When GeS (Pnma) is measured, the volume is 20.48 Å³/atom (diffraction). According to r²SCAN+D4, α-GeS has a volume of 21.3 Å³/atom. According to DFT-r2SCAN, Mg2Pd3Zn2Pb (space group P6_3/mmc) (no spin) has a volume of 17.9 Å³/atom.